Formula & Symmetry & Case & Method & Result & lab value \\
\hline
monoclinic WCoSr2O6 & - & - & r²SCAN+rVV10 & largest local magnetic moment (spin contribution) 2.657 μB & ordered moment = 2.35 μB (powder, for Co, 4 K, neutron diffraction) \\
SnSi2Ge3 & C2/m & (110) surface, 7.9 Å film, hydrogen-capped & HSE & calculated energy gap 1.58 eV & - \\